| Crystal | Space group | Case | Method | Remark | Result | experiment |
|---|---|---|---|---|---|---|
| ordered CoNiGe0.5Si1.5(110) slab | Fmm2, No. 42 | 6.6 Å slab | HISS | - | calculated electronic band gap 0.00 eV | - |
| ordered Sc0.25In0.25Ga0.5N | R-3m, No. 166 | neutral Sc vacancy defect, 32-atom cell, chemical potentials of the pure elements | WC | doubtful: it includes the strain energy of another functional's geometry | formation enthalpy 8.81 eV | - |
| Pb4SnSeTe4(110) slab | I4mm, No. 107 | 6.4 Å slab | DFT-HSE06 | - | electron affinity (EA) 3.26 eV | - |
| InGa2AlSb4 | P-42m | Hg substituting for Ga, 1 in 8 | DFT-PBEsol | doubtful | energy of substitution 0.60 eV | - |
| ordered NaSbSe0.5S1.5 | Pm, No. 6 | - | DFT-HSE06 | - | mean atomic volume 24.1 Å^3/atom | - |
| HfTi2SiC4 | P3m1, No. 156 | - | PET-MAD-S 1.6 (machine-learned potential) | - | c44 57.80 GPa; isotropic Poisson ratio (VRH) 0.342; aggregate compressional wave velocity VP 6.580 km/s; isotropic aggregate VS 3.225 km/s; Debye temperature ΘD from the average sound velocity 458.2 K | - |
| VWO5 | C2/c, No. 15 | - | DFT-HSE06 | - | calculated electronic band gap 0.00 eV | - |
| SnCo3Ge2 | P6/mmm | In substituting for Sn, 1 in 6 | DFT-HSE06 | - | electronic DOS in a window of about ±0.4 eV centered on the Fermi energy 0.236 states/eV per atom | - |
| ordered Ba0.5Sr0.5Mg5Ni2 | C2/m, No. 12 | - | SCAN+rVV10 | doubtful: it includes the strain energy of another functional's geometry | BaMg5Ni2–SrMg5Ni2 mixing energy (Immm endmembers as reference) 1.509 meV atom⁻¹ | - |
| BiIn3Te6 | - | neutral Te vacancy (site 4 of 6) in a sheet, 40-atom cell | DFT (LDA) | doubtful | work function 5.05 eV | - |
| La2Zr2O7 pyrochlore | - | Lu incorporated on the La sublattice, substituted fraction x = 1/8 | DFT-HSE06 | - | energy of substitution 0.35 eV | - |
| Sn5Ge2Si5 | P3m1, No. 156 | Al incorporated on the Si sublattice (site 5 of 5), substituted fraction x = 1/15 | r2SCAN+SOC | - | electronic DOS in a window of about ±0.4 eV centered on the Fermi energy 0.087 states/eV per atom | - |
| Cs3AuO(10-10) slab | P63/mmc, No. 194 | 20.1 Å slab | DFT-r2SCAN | - | average nearest-neighbor distance 3.011 angstrom; slab thickness between the outermost nuclei 18.04 angstrom; shortest interatomic distance d_min 2.780 angstrom | - |
| Cd4AsSe2I | I-4, No. 82 | - | DFT-PBEsol | - | hole effective mass (harmonic mean over directions) 0.132 m_e | - |
| Al | P31m, No. 157 | Pb on a lattice site (site 1 of 4), substituted fraction x = 1/54 | MACE-MPA-0 (machine-learned potential) | - | energy of substitution 1.52 eV | - |
| Ta2TiNb3W8Cr2 | Pm, No. 6 | - | DFT-r2SCAN | - | electronic DOS in a window of about ±0.4 eV centered on the Fermi energy 0.731 states/eV per atom; TaNb2W4Cr–TaTi2W4Cr mixing energy (R-3m endmembers as reference) -1.650 meV atom⁻¹ | - |
| ε-MoO3 | - | Zn incorporated on the Mo sublattice, 25% Zn doping | LAK | - | calculated largest spacing between adjacent energy levels near the Fermi level 0.714 eV; calculated highest occupied to lowest unoccupied eigenvalue gap 0.510 eV | undoped MoO3 (orthorhombic alpha-MoO3, Pnma): band gap 3.2 eV |
| V4Mo5(110) slab | C2/m, No. 12 | 3.7 Å slab | MACE-MPA-0 (machine-learned potential) | - | surface energy γ 2.80 J/m² | - |
| TiNi3Zn2 | P-3m1, No. 164 | Mg incorporated on the Zn sublattice (site 1 of 3), substituted fraction x = 1/12 | DFT-r2SCAN | - | electronic DOS in a window of about ±0.4 eV centered on the Fermi energy 0.665 states/eV per atom | - |
| CaPt7Sb2P2 | I4/mmm | - | DFT-r2SCAN | - | lattice parameter a 3.926 angstrom; c lattice constant 29.39 angstrom | - |
| Zr4BTe4 | C2/m, No. 12 | Se incorporated on the Te sublattice (4-fold site), substituted fraction x = 1/12 | r2SCAN+SOC | doubtful: it includes the strain energy of another functional's geometry | energy of substitution -0.84 eV | - |
| Y2Zn6Ge3(10-10) slab | P-62m, No. 189 | 12.9 Å slab | DFT-r2SCAN | - | electronic DOS in a window of about ±0.2 eV centered on the Fermi energy 0.369 states/eV per atom | - |
| ordered Cd0.25Zn0.75Se | Cm, No. 8 | Al incorporated on the Zn sublattice (site 1 of 3), substituted fraction x = 1/12 | r2SCAN+D4 | - | energy of substitution 1.13 eV | - |
| TaNb2VS10 | Pm, No. 6 | - | rVV10 | - | maximum zone-centre phonon frequency ω_max of the modelled cell 588.1 cm^-1; hole effective mass (harmonic mean over directions) 1.371 m_e | - |